DFT results

BEEF-vdW predicts that the point defect V_Mg[0] in MgCdZn2O4 (space group No. 121) (32-atom host supercell) has a net spin moment of the cell of 2 μB and a largest spin moment on one atom of 0.339 μB.

PBEsol+SOC gives a EuCd2Sb2(0001) slab (space group No. 164) (film thickness 22.3 Å) a net moment of 1.39 μB/atom.

As measured, CdHgC4N4S4 (I-4) has a band gap of 3.27 eV. DFT-HSE06 predicts that CdHgC4N4S4 (space group No. 82) has a calculated widest gap near the Fermi level of 3.602 eV and a calculated gap between filled and empty levels of 3.602 eV.

DFT-PBEsol predicts that the point defect P_Se (site 3 of 4) in Cd5HgSe6 (space group No. 146) (site fraction 1/12) has a substitution energy of 1.99 eV.

DFT-HSE06 gives Ba3Sr2Pt (space group No. 71) a calculated band gap of 0.00 eV.

DFT-r2SCAN gives a neutral B interstitial in Ba2SrPt7B2 (space group C2/m) (36-atom cell) a largest shift of a host atom of 0.535 Å.

Experimentally, undoped Cu2CdGeSe4 (α, stannite type, I-42m) has a band gap of 1.2 eV. DFT-HSE06 predicts that In substituting for Cu in stannite Cu2CdGeSe4 (space group I-42m) (1 in 8) has a calculated widest gap near the Fermi level of 0.396 eV and a calculated gap between filled and empty levels of 0.000 eV.

DFT-PBEsol gives Nb substituting for Al (site 1 of 2) in D022 TaAl3 (space group I4/mmm) (1 in 27) a substitution energy of 1.02 eV.

DFT-r2SCAN gives a Ti2WAl(110) slab (space group No. 225) (film thickness 11.1 Å) a mean distance to the nearest neighbour of 2.685 Å, a distance between the film's outermost nuclei of 8.940 Å and a shortest distance between two atoms of 2.591 Å.

DFT-PBEsol predicts that the (100) surface of AuCu2SiS4 (space group I-42m) (10.7 Å film) has a density of states within about 0.2 eV of the Fermi level of 0.634 states/eV per atom.

PBEsol+DMFT gives the (110) surface of ZrNbMn2 (space group Fm-3m) (8.7 Å film) a largest lasting moment of a d shell in the paramagnet of 2.560 μB and a largest instantaneous moment of a d shell of 3.039 μB.

MS-B86bl predicts that a Ti3Ga(100) slab (space group No. 59) (film thickness 6.9 Å) has a work function of 4.18 eV.

MACE-MPA-0 (machine-learned potential) gives Sc5RhGa4 (space group No. 123) a volume of 18.6 Å³/atom.

DFT-HSE06 gives the point defect O_S in Cd4SSe2Te (space group No. 38) (site fraction 1/4) a calculated widest gap near the Fermi level of 0.603 eV and a calculated gap between filled and empty levels of 0.603 eV.

HSE12s predicts that the (11-20) surface of IrCo4Ni3 (space group P3m1) (3.8 Å film) (remark: doubtful: it includes the strain energy of another functional's geometry) has a surface energy of 1.64 J/m2.

DFT-PBEsol predicts that V2Al2B (space group No. 38) (remark: doubtful: the cell and its end members may not have kept one structure) has an energy of mixing from V2B3 and V2Al3 in the Cmcm structure of 266.5 meV/atom.